According to WC, Ti2Ta2NbCo5 (space group P4/mmm) (-3% biaxial strain in the (110) plane) has a density of states within about 0.2 eV of the Fermi level of 1.151 states/eV per atom.

At the PBEsol level, double perovskite Cs$_{2}$NaYCl$_{6}$ (remark: without LO-TO splitting) shows a top optical phonon of 285 cm-1. Measurements on it find a highest zone-centre phonon of 285 cm⁻¹ (Raman spectroscopy).

According to PBEsol, Ge$_{2}$CO$_{6}$ (space group C222) has a volume of 13.1 Å³/atom.

According to PBE, K$_{2}$CoSe$_{2}$ (space group Ibam) (remark: not the ground state) has a density of states at the Fermi level of 0.889 states/eV per atom, a spin polarisation near the Fermi level of -99.98 % and a largest spin moment on one atom of 2.228 μB.

At the PBE level, Ga3SbAs2 (space group P3m1) shows a calculated band gap of 0.00 eV.

According to optB86b-vdW, Sr$_{2}$NbTiO$_{6}$ (space group P4/mmm) (uniaxial strain ∥ [001]: +1%) has a calculated band gap of 0.00 eV.

According to PBE, TaHf$_{2}$VC$_{2}$ (space group Cm) (lattice parameters set to TaNb$_{2}$VC$_{2}$ values) has a density of states within about 0.2 eV of the Fermi level of 0.905 states/eV per atom.

According to PBEsol, BaSr$_{2}$Hf$_{3}$O$_{9}$ (space group P$\bar{3}$m1) has a volume of 13.9 Å³/atom.